Crystal & Space group & Method & Average volume per atom [A^3/atom] & measured \\
\hline
CsAgBr$_2$ & #129 & r2SCAN+rVV10 & 34.7 & CsAgBr2 (Cmcm): volume 33.86 Å³/atom (diffraction) \\
Au$_2$AgZn$_4$ & #12 & DFT (r2SCAN) & 16.6 & - \\